First-principles data

With hybrid DFT (HSE06), we obtain for rhombohedral AsP (R-3m) a calculated VBM–CBM gap of 0.0 eV. As measured, AsP (alloy, Cmce) has a band gap of 0.23 eV (FTIR absorption).
With DFT (r2SCAN), we obtain for monoclinic AgSrBa (C2/m) a shear modulus μ of 7.9 GPa, an elastic modulus of 20.2 GPa, a Poisson's ratio σ of 0.29, a density of 4.26 g/cm³, a bulk modulus of 15.4 GPa and an AU of 0.55.